Simulation summary

LDA predicts that MoB in I41/amd has a unit-cell edge length a of 3.085 Å, a c-axis length of 16.80 Å, a calculated density of 8.870 g/cm3, an avg. NN distance rNN of 2.069 Å and a minimum distance between any two atoms of 1.847 Å. Experiment gives MoB (I41/amd) a = 3.11, c = 16.97 Å (α, MoB type) and a density of 8.67 g/cm³ (tetragonal).
PBE predicts that NbWSi4 in C2/m has a unit-cell edge length a of 8.674 Å, a length of lattice vector b of 3.259 Å, a c-axis length of 6.518 Å, a calculated density of 7.562 g/cm3, an avg. NN distance rNN of 2.654 Å and a β (conventional cell) of 112.0 °.
PBE gives GaAl5P6 in Cm a unit-cell edge length a of 14.43 Å, a length of lattice vector b of 3.886 Å and a c-axis length of 9.274 Å.
PBE predicts that nitrogen incorporated on the oxygen sublattice in titanium dioxide-II in Pbcn (1 out of 16) has a unit-cell edge length a of 4.592 Å, a length of lattice vector b of 5.592 Å, a c-axis length of 4.954 Å, a mean dopant–neighbour distance over the 3 closest atoms of 2.025 Å and an atomic volume change ΔΩ/Ω0 of 0.970 %.
PBE predicts that ZnSiCl6 in R-3 has a unit-cell edge length a of 6.071 Å, a c-axis length of 16.17 Å, a calculated density of 2.955 g/cm3, an avg. NN distance rNN of 2.277 Å and a minimum distance between any two atoms of 2.243 Å.
PBE predicts that Al2NP in P3m1 has a unit-cell edge length a of 3.487 Å and a c-axis length of 5.794 Å.
PBE gives ordered Ge0.8Si0.2 in C2/m a unit-cell edge length a of 6.988 Å, a length of lattice vector b of 4.037 Å and a c-axis length of 16.59 Å.
r2SCAN gives Ti in Fm-3m a unit-cell edge length a of 4.111 Å. Experiment gives Ti (fcc, Fm-3m) a = 4.116 Å (film, nanostructure, nanocrystalline, ECR plasma sputtered on NaCl, X-ray and electron diffraction).
PBEsol gives silicon incorporated on the gallium sublattice in ordered In0.25Ga0.25Sc0.5N in P3m1 (1 out of 4) a unit-cell edge length a of 3.429 Å, a c-axis length of 10.74 Å, a mean dopant–neighbour distance over the 4 closest atoms of 1.825 Å and an atomic volume change ΔΩ/Ω0 of -0.273 %.
PBE predicts that ordered Al0.5Ga0.5N in Cm has a unit-cell edge length a of 5.494 Å, a length of lattice vector b of 9.512 Å, a c-axis length of 5.141 Å, a calculated density of 4.625 g/cm3, an avg. NN distance rNN of 1.917 Å and a β (conventional cell) of 90.00 °.
PBEsol gives tellurium incorporated on the phosphorus sublattice (next to 1 Al and 3 In) in In2AlP2Sb in P3m1 (1 out of 8) a unit-cell edge length a of 4.247 Å, a c-axis length of 10.47 Å, a mean dopant–neighbour distance over the 4 closest atoms of 2.824 Å and an atomic volume change ΔΩ/Ω0 of 3.270 %.
PBEsol gives phosphorus incorporated on the silicon sublattice in ordered Sn0.875Si0.125 in P-43m (1 out of 4) a unit-cell edge length a of 6.404 Å, a mean dopant–neighbour distance over the 4 closest atoms of 2.661 Å and an atomic volume change ΔΩ/Ω0 of 0.625 %.
PBE predicts that phosphorus incorporated on the selenium sublattice in a sheet of ordered AlSe0.5S0.5 (1 out of 9) has a unit-cell edge length a of 3.686 Å, a thickness excluding van der Waals radii of 4.854 Å, a mean dopant–neighbour distance over the 3 closest atoms of 2.316 Å and a ΔA_atom/A_atom of 0.396 %.
PBE predicts that Nb2Se3 in P21/m has a unit-cell edge length a of 6.641 Å, a length of lattice vector b of 3.441 Å, a c-axis length of 9.292 Å, a calculated density of 6.817 g/cm3, an avg. NN distance rNN of 2.587 Å and a β (conventional cell) of 104.1 °. As measured, it has a = 6.503, b = 3.434, c = 9.215 Å (diffraction, on the paper's own axes) and a density of 7.012 g/cm³ (Mo2S3 type, X-ray density, X-ray diffraction).
PBEsol gives manganese incorporated on the copper sublattice in LaYAuCuO4 in P-6m2 (1 out of 6) a unit-cell edge length a of 3.690 Å, a c-axis length of 23.12 Å, a mean dopant–neighbour distance over the 2 closest atoms of 1.821 Å and an atomic volume change ΔΩ/Ω0 of 0.256 %.
PBEsol predicts that chlorine incorporated on the sulfur sublattice (site 2 of 4) in Mg6S4SeTe in P3m1 (1 out of 16) has a unit-cell edge length a of 4.144 Å, a c-axis length of 20.14 Å, a mean dopant–neighbour distance over the 4 closest atoms of 2.659 Å and an atomic volume change ΔΩ/Ω0 of 0.945 %.
r2SCAN predicts that Ge3Si5 in Amm2 has a unit-cell edge length a of 3.904 Å, a length of lattice vector b of 7.803 Å and a c-axis length of 11.02 Å.
PBE predicts that sulfur incorporated on the nitrogen sublattice (site 1 of 3) in Hf6CN5 in P-3m1 (1 out of 15) has a unit-cell edge length a of 3.251 Å, a c-axis length of 15.90 Å, a mean dopant–neighbour distance over the 6 closest atoms of 2.499 Å and an atomic volume change ΔΩ/Ω0 of 2.638 %.
PBEsol gives nickel incorporated on the gold sublattice in A15 Zr3Au (1 out of 8) a unit-cell edge length a of 5.436 Å, a mean dopant–neighbour distance over the 12 closest atoms of 3.002 Å and an atomic volume change ΔΩ/Ω0 of -0.713 %.
rVV10 gives vanadium incorporated on the platinum sublattice (site 1 of 5) in ordered PtS0.4Se1.6 in P1 (1 out of 10) a unit-cell edge length a of 3.764 Å, a length of lattice vector b of 5.218 Å, a c-axis length of 16.39 Å, a mean dopant–neighbour distance over the 6 closest atoms of 2.545 Å and an atomic volume change ΔΩ/Ω0 of 0.244 %.
PBE+D3(BJ) predicts that Te substituting for S (site 1 of 3) in HfZrS3Se in P3m1 (1 in 12) has a unit-cell edge length a of 3.666 Å, a c-axis length of 11.88 Å, a mean dopant–neighbour distance over the 3 closest atoms of 2.883 Å and an atomic volume change ΔΩ/Ω0 of 3.117 %.
PBE gives gallium incorporated on the germanium sublattice (site 4 of 5) in ordered Sn0.25Ge0.625Si0.125 in P3m1 (with 5% gallium) a unit-cell edge length a of 4.198 Å, a c-axis length of 13.82 Å, a mean dopant–neighbour distance over the 4 closest atoms of 2.552 Å and an atomic volume change ΔΩ/Ω0 of -0.216 %.
LDA gives Cu substituting for Mn in TaMnRuAl in F-43m (12.5% Cu) a unit-cell edge length a of 5.999 Å, a mean dopant–neighbour distance over the 8 closest atoms of 2.638 Å and an atomic volume change ΔΩ/Ω0 of 0.167 %.
PBE predicts that ordered PbZr0.5Ti0.5O3 in I4mm has a unit-cell edge length a of 5.623 Å and a c-axis length of 9.206 Å.
r2SCAN+D3(BJ) predicts that ordered InTe0.5Se0.5 in P3m1 has a unit-cell edge length a of 4.176 Å, a c-axis length of 17.29 Å, a calculated density of 5.548 g/cm3, an avg. NN distance rNN of 2.741 Å and a mean layer spacing of 8.642 Å.
PBEsol gives copper incorporated on the magnesium sublattice in MgAg3 in I4/mmm (1 out of 8) a unit-cell edge length a of 4.050 Å, a c-axis length of 8.163 Å, a mean dopant–neighbour distance over the 12 closest atoms of 2.831 Å and an atomic volume change ΔΩ/Ω0 of -1.204 %.
PBEsol predicts that antimony incorporated on the germanium sublattice in ordered Mg2Sn0.5Ge0.5 in P4/mmm (1 out of 4) has a unit-cell edge length a of 4.687 Å, a c-axis length of 6.558 Å, a mean dopant–neighbour distance over the 8 closest atoms of 2.970 Å and an atomic volume change ΔΩ/Ω0 of 2.518 %.
PBE predicts that tellurium incorporated on the arsenic sublattice (site 2 of 2) in ordered InP0.25As0.75 in Pmm2 (with 8.33% tellurium) has a unit-cell edge length a of 4.370 Å, a length of lattice vector b of 8.737 Å, a c-axis length of 6.178 Å, a mean dopant–neighbour distance over the 4 closest atoms of 2.935 Å and an atomic volume change ΔΩ/Ω0 of 2.291 %.
PBE+D3(BJ) predicts that TiSnSe4 in P2/m has a unit-cell edge length a of 5.860 Å, a length of lattice vector b of 3.638 Å, a c-axis length of 6.587 Å, a calculated density of 5.704 g/cm3, an avg. NN distance rNN of 2.595 Å and a β (conventional cell) of 90.23 °.
r2SCAN gives LiMg7 in P-6m2 a unit-cell edge length a of 6.353 Å and a c-axis length of 5.066 Å.
PBEsol gives fluorine incorporated on the oxygen sublattice in bismuth oxyselenide in I4/mmm (1 out of 10) a unit-cell edge length a of 3.893 Å, a c-axis length of 12.14 Å, a mean dopant–neighbour distance over the 4 closest atoms of 2.469 Å and an atomic volume change ΔΩ/Ω0 of 0.861 %.
r2SCAN+rVV10 predicts that aluminum incorporated on the lead sublattice in Pb2Bi2Te5 in P-3m1 (1 out of 8) has a unit-cell edge length a of 4.463 Å, a c-axis length of 18.34 Å, a mean dopant–neighbour distance over the 3 closest atoms of 2.585 Å and an atomic volume change ΔΩ/Ω0 of -0.135 %.